Computed values

When dolomite-type SrSn(BO3)2 (R-3) is calculated with HSE06 hybrid DFT, the volume is 11.9 Å³/atom. In the lab, it shows a volume of 11.82 Å³/atom (diffraction). When the (100) surface of Ca2Ge (Pnma) is calculated with r2SCAN+rVV10, the surface energy is 0.84 J/m2.